DFT results

* CoNi$_2$ (No. 62): DFT-r2SCAN V/N 10.6 Å^3/atom
* Li$_4$ZnAlAs$_3$ (No. 8): DFT-r2SCAN V/N 17.6 Å^3/atom
* AlHS (No. 160): HSE06+D3 V/N 18.0 Å^3/atom
* MAB phase Mo2AlB2 (Cmmm): r²SCAN+rVV10 V/N 11.0 Å^3/atom
* Cs$_3$TaTe$_4$ (No. 62): r²SCAN+rVV10 V/N 45.8 Å^3/atom
* AgGa$_2$SbS$_2$ (No. 36): DFT-r2SCAN V/N 24.0 Å^3/atom
* Cs$_2$ZnSnTe$_4$ (No. 15): r²SCAN+rVV10 V/N 40.8 Å^3/atom
* SiO2 (C2/m): r²SCAN+rVV10 V/N 13.8 Å^3/atom [experimental value: SiO2 (P3221): volume 12.55 Å³/atom (diffraction)]